manganese sulfide (Fm-3m), under an applied pressure of 2 GPa by PBE → mean atomic volume 16.0 A^3/atom [experimental value: MnS (F-43m) at ambient pressure: volume = 21.95 Å³/atom (diffraction)]
HgAgBrI (P3m1), under an applied pressure of 3 GPa by PBE+D3(BJ) → mean atomic volume 26.6 A^3/atom